First-principles data

Q: What does r2SCAN with independent particles and HSE06's gap, at long wavelengths give for triclinic CaGeO₅Zr (P1̄)?
A: The Δn(ω→0) in the IPA is 0.076 and the static refractive index in the independent-particle approximation is 1.85.

Task: estimate the r2SCAN with independent particles and G0W0's gap, at long wavelengths result for tetragonal BPSi₂ (I4̄2d).
Answer: Δn(ω→0) in the IPA 0.074 and static refractive index in the independent-particle approximation 3.10

Task: estimate the r2SCAN+rVV10 with independent particles and G0W0's gap, at long wavelengths result for Mg3ZnTe4 (P-43m).
Answer: Δn(ω→0) in the IPA 0.000 and static refractive index in the independent-particle approximation 2.27

Q: What does r2SCAN+U with independent particles and r2SCAN+U's gap, at long wavelengths give for calcite-type VBO3 (R-3c)?
A: The Δn(ω→0) in the IPA is 0.056 and the static refractive index in the independent-particle approximation is 2.16.

Task: estimate the r2SCAN+rVV10 with independent particles and HSE06's gap, at long wavelengths result for chalcopyrite BCuS₂.
Answer: Δn(ω→0) in the IPA 0.036 and static refractive index in the independent-particle approximation 2.69

Q: What does r2SCAN with independent particles and HSE06's gap, at long wavelengths give for triclinic Rb₂S₇Sb₄ (P1̄)?
A: The Δn(ω→0) in the IPA is 0.356 and the static refractive index in the independent-particle approximation is 2.59.

Task: estimate the r2SCAN+rVV10 with independent particles and HSE06's gap, at long wavelengths result for rhombohedral HgIn₄P₄S (R3m).
Answer: Δn(ω→0) in the IPA 0.052 and static refractive index in the independent-particle approximation 2.98

Task: estimate the r2SCAN+rVV10 with independent particles and HSE06's gap, at long wavelengths result for chalcostibite copper antimony disulphide.
Answer: Δn(ω→0) in the IPA 0.137 and static refractive index in the independent-particle approximation 3.35

Task: estimate the r2SCAN with independent particles and HSE06's gap, at long wavelengths result for monoclinic cadmium tetraphosphide (P2₁/c).
Answer: Δn(ω→0) in the IPA 0.182 and static refractive index in the independent-particle approximation 3.26

Experiment gives MoTe2 (P63/mmc) a size of the birefringence of 1.54 (roughly, negative, for light of 1,550 nm, by spectroscopic ellipsometry, on exfoliated multilayer flakes) and a refractive index of 4.84 (2H, at 1550 nm, in the basal plane, spectroscopic ellipsometry).
Q: What does r2SCAN with independent particles and HSE06's gap, at long wavelengths give for 2H-molybdenum(IV) telluride (P6₃/mmc)?
A: The Δn(ω→0) in the IPA is 0.710 and the static refractive index in the independent-particle approximation is 3.92.

Q: What does r2SCAN with independent particles and HSE06's gap, at long wavelengths give for SrSn3S4 (Pm)?
A: The Δn(ω→0) in the IPA is 0.234 and the static refractive index in the independent-particle approximation is 3.24.

Task: estimate the r2SCAN with independent particles and HSE06's gap, at long wavelengths result for triclinic CuIn₃Se₅ (P1).
Answer: Δn(ω→0) in the IPA 0.063 and static refractive index in the independent-particle approximation 2.78

Experimentally, NiFe2O4 (trevorite, Fd-3m) has a refractive index of 2.3 (at 589 nm).
Task: estimate the r2SCAN+U with independent particles and r2SCAN+U's gap, at long wavelengths result for inverse spinel NFO (Imma).
Answer: Δn(ω→0) in the IPA 0.083 and static refractive index in the independent-particle approximation 2.37

In experiments on FeWO4 (P2/c), the refractive index is 2.305 (ferberite, single listed value for biaxial crystal).
Task: estimate the r2SCAN+U with independent particles and r2SCAN+U's gap, at long wavelengths result for ferberite (iron(II) tungstate) (P2/c).
Answer: Δn(ω→0) in the IPA 0.174 and static refractive index in the independent-particle approximation 2.37

Task: estimate the r2SCAN with independent particles and HSE06's gap, at long wavelengths result for monoclinic Cu₂GeS₂Te₂Zn (C2).
Answer: Δn(ω→0) in the IPA 0.251 and static refractive index in the independent-particle approximation 3.15

Task: estimate the r2SCAN with independent particles and HSE06's gap, at long wavelengths result for tetragonal strontium gallium tantalate (I4/m).
Answer: Δn(ω→0) in the IPA 0.007 and static refractive index in the independent-particle approximation 1.99